Benchmark for Sn15Os3O14 (Cm)

Volume
- calculated, DFT (r2SCAN): 17.12 Å³/atom
- lab: 16.86 Å³/atom (293 K, diffraction)